Simulation summary

Task: estimate the r2SCAN+DMFT at 600 K with U = 4.6 eV and a fixed double counting, paramagnetic result for monoclinic Ti9O17 (Cm) (u: 4.6, double counting: fixed, kelvin: 600).
Answer: DMFT gap in the paramagnetic phase 0.0 eV, largest persistent on-site moment along one axis in the paramagnetic DMFT solution 0.58 μB and maximum DMFT instantaneous local moment √⟨m_z²⟩ 1.30 μB

Q: What does r2SCAN+DMFT at 600 K with a fixed double counting, paramagnetic give for hexagonal KTi3Mo10S26 (P-6) (double counting: fixed, kelvin: 600)?
A: The DMFT gap in the paramagnetic phase is 0.0 eV and the correlation-induced mass enhancement calculated with DMFT is 1.16.

Task: estimate the r2SCAN+DMFT at 600 K with U = 13 eV, paramagnetic result for Sr2NiNbO6 (I4/m) (u: 13.0, double counting: following, kelvin: 600).
Answer: DMFT gap in the paramagnetic phase 0.0 eV, largest persistent on-site moment along one axis in the paramagnetic DMFT solution 0.96 μB and maximum DMFT instantaneous local moment √⟨m_z²⟩ 1.39 μB

Q: What does r2SCAN+DMFT at 600 K with a fixed double counting, paramagnetic give for L10 NiPt (double counting: fixed, kelvin: 600)?
A: The DMFT gap in the paramagnetic phase is 0.0 eV.
When Pt0.5Ni0.5 (alloy, disordered fcc, Fm-3m) is measured, the band gap is 0 eV (a metal, no gap).

Q: What does r2SCAN+DMFT at 600 K with a fixed double counting, paramagnetic give for hexagonal ThCo4B (P6/mmm) (double counting: fixed, kelvin: 600)?
A: The DMFT gap in the paramagnetic phase is 0.0 eV, the largest persistent on-site moment along one axis in the paramagnetic DMFT solution is 0.69 μB and the maximum DMFT instantaneous local moment √⟨m_z²⟩ is 1.53 μB.

Task: estimate the r2SCAN+DMFT at 600 K, paramagnetic result for tetragonal Ba4MnO6 (I4/mmm) (double counting: following, kelvin: 600).
Answer: DMFT gap in the paramagnetic phase 1.5 eV, largest persistent on-site moment along one axis in the paramagnetic DMFT solution 2.92 μB and maximum DMFT instantaneous local moment √⟨m_z²⟩ 3.12 μB

Q: What does r2SCAN+DMFT at 600 K with J = 0.95 eV and a fixed double counting, paramagnetic give for orthorhombic YMnB2 (Pnma) (j: 0.95, double counting: fixed, kelvin: 600)?
A: The DMFT gap in the paramagnetic phase is 0.0 eV and the maximum DMFT instantaneous local moment √⟨m_z²⟩ is 2.80 μB.

Task: estimate the r2SCAN+DMFT at 600 K, paramagnetic result for monoclinic NaAcCrTcO6 (Cm) (double counting: following, kelvin: 600).
Answer: DMFT gap in the paramagnetic phase 0.0 eV, largest persistent on-site moment along one axis in the paramagnetic DMFT solution 2.66 μB and maximum DMFT instantaneous local moment √⟨m_z²⟩ 2.88 μB

Task: estimate the PBEsol+DMFT at 600 K, paramagnetic result for orthorhombic VO (Pmmn) (double counting: following, kelvin: 600).
Answer: DMFT gap in the paramagnetic phase 2.3 eV, largest persistent on-site moment along one axis in the paramagnetic DMFT solution 2.90 μB and maximum DMFT instantaneous local moment √⟨m_z²⟩ 2.94 μB

Q: What does r2SCAN+DMFT at 600 K with a fixed double counting, paramagnetic give for cubic HfMnCo4 (F-43m) (double counting: fixed, kelvin: 600)?
A: The DMFT gap in the paramagnetic phase is 0.0 eV, the largest persistent on-site moment along one axis in the paramagnetic DMFT solution is 3.60 μB and the maximum DMFT instantaneous local moment √⟨m_z²⟩ is 3.76 μB.

Q: What does r2SCAN+DMFT at 600 K with a fixed double counting, paramagnetic give for FeCo4Al3 (Im-3m) (double counting: fixed, kelvin: 600)?
A: The DMFT gap in the paramagnetic phase is 0.0 eV, the largest persistent on-site moment along one axis in the paramagnetic DMFT solution is 2.40 μB and the maximum DMFT instantaneous local moment √⟨m_z²⟩ is 2.65 μB.

Q: What does r2SCAN+DMFT at 600 K with a fixed double counting, paramagnetic give for Mn5SiB2 (I4/mcm) (double counting: fixed, kelvin: 600)?
A: The DMFT gap in the paramagnetic phase is 0.0 eV and the largest persistent on-site moment along one axis in the paramagnetic DMFT solution is 1.28 μB.
Measurements on Mn5SiB2 (I4/mcm) find a band gap of 0 eV (metallic, no gap).

Q: What does r2SCAN+DMFT at 600 K with a fixed double counting, paramagnetic give for orthorhombic CaCoC2 (Amm2) (double counting: fixed, kelvin: 600)?
A: The DMFT gap in the paramagnetic phase is 0.0 eV.

Q: What does r2SCAN+DMFT at 600 K with a fixed double counting, paramagnetic give for Fe2AlB2 (P4/mbm) (double counting: fixed, kelvin: 600)?
A: The DMFT gap in the paramagnetic phase is 0.0 eV.
Experimentally, Fe2AlB2 (Cmmm) has a band gap of 0 eV (metallic, no gap).

Task: estimate the PBEsol+DMFT at 600 K with a fixed double counting, paramagnetic result for Ca2Ni9B (P6/mmm) (double counting: fixed, kelvin: 600).
Answer: DMFT gap in the paramagnetic phase 0.0 eV, correlation-induced mass enhancement calculated with DMFT 1.87, DMFT electronic specific heat coefficient per formula unit 70.8 mJ/(mol K²), largest persistent on-site moment along one axis in the paramagnetic DMFT solution 0.33 μB and maximum DMFT instantaneous local moment √⟨m_z²⟩ 1.01 μB

Task: estimate the r2SCAN+DMFT at 600 K with a fixed double counting, paramagnetic result for Fe2GaB2 (Cmmm) (double counting: fixed, kelvin: 600).
Answer: DMFT gap in the paramagnetic phase 0.0 eV